Within r2SCAN+D4, PtTeSe (P21/m) is found to have a computed electronic band gap of 0.00 eV. Rb5O2 (C2/c) was studied in r2SCAN+rVV10, where its computed electronic band gap equals 0.00 eV. NaAsF6 (Fm-3m) was studied in HSE, where its computed electronic band gap equals 8.10 eV. Within evGW0, LiSrN (P42/mmc) is found to have a computed electronic band gap of 1.29 eV. Within HSE, HgSnSe (C2/m) is found to have a computed electronic band gap of 0.00 eV. MgBe2Te3 (Cc) was studied in G0W0 with spin-orbit coupling, where its computed electronic band gap equals 3.11 eV. lithium niobate-type ZnGeO3 was studied in HSE, where its computed electronic band gap equals 3.78 eV. Within an optimally tuned hybrid with spin-orbit coupling, Mg3MoO6 (R3) is found to have a computed electronic band gap of 4.56 eV. Within an optimally tuned hybrid with spin-orbit coupling, Cs2AuPS4 (Pbcm) is found to have a computed electronic band gap of 4.11 eV. PdSnSe3 (C2/m) was studied in G0W0 with spin-orbit coupling, where its computed electronic band gap equals 1.54 eV. In experiments on SrAg2SiS4 (tetragonal Ag2BaGeS4 type, I-42m), the band gap is 2.08 eV (powder, diffuse reflectance). Within HSE, SrAg2SiS4 (I222) is found to have a computed electronic band gap of 1.69 eV. Within r2SCANh, Cu16CdSnB14Se32 (I-4) (NM calculation) is found to have a computed electronic band gap of 1.61 eV. Within r²SCAN, Lu7HfNb8C16 (P-1) is found to have a computed electronic band gap of 0.00 eV. As measured, BiSb3Te6 (alloy, R-3m) has a band gap of 0.17 eV (FTIR absorption edge). BiSb3Te6 (R3m) was studied in r2SCAN+rVV10, where its computed electronic band gap equals 0.39 eV. Within QSGW, MgAs2O6 (P-31m) is found to have a computed electronic band gap of 7.60 eV. Within HSEsol, Al15C8SbS8 (C2) is found to have a computed electronic band gap of 0.30 eV. Within HSE, Mn3(PO4)2 (P21/c) is found to have a computed electronic band gap of 4.63 eV. Within HSE, SrLu2S4 (Pnma) is found to have a computed electronic band gap of 2.53 eV. Within HSE, ZrTe4 (P4/mcc) is found to have a computed electronic band gap of 0.00 eV. Within HSE, Na2Te2O5 (C2/c) is found to have a computed electronic band gap of 4.09 eV. Within G0W0 with spin-orbit coupling, Hf3SnO8 (I-42m) is found to have a computed electronic band gap of 5.89 eV. Within r2SCAN+rVV10, SnSe5 (C2/m) is found to have a computed electronic band gap of 0.49 eV. Within r2SCAN+rVV10, ZnRuO4 (Cmmm) is found to have a computed electronic band gap of 0.00 eV. GaAl3Sb4 (P-43m) was studied in G0W0 with spin-orbit coupling, where its computed electronic band gap equals 1.08 eV. Within HSE, Be2Ge2As3P (C2) is found to have a computed electronic band gap of 1.31 eV. Tl3LaO6 (P21/m) was studied in HSE, where its computed electronic band gap equals 1.26 eV. Within HSEsol, ZnIn16Ge7Te32 (I-4) is found to have a computed electronic band gap of 0.98 eV. Within HSE, Pm15LuSe8O48 (P1) (remark: 4f levels left out) is found to have a computed electronic band gap of 4.81 eV. Within GGA-PBEsol, CaNiGe2 (Cmcm) is found to have a computed electronic band gap of 0.00 eV. HgAl2Se4 (Fd-3m) was studied in r2SCANh, where its computed electronic band gap equals 1.48 eV. N2O4 (P21/c) was studied in r2SCAN+rVV10, where its computed electronic band gap equals 2.96 eV. Be2Si2As3P (C2) was studied in HSE, where its computed electronic band gap equals 1.60 eV.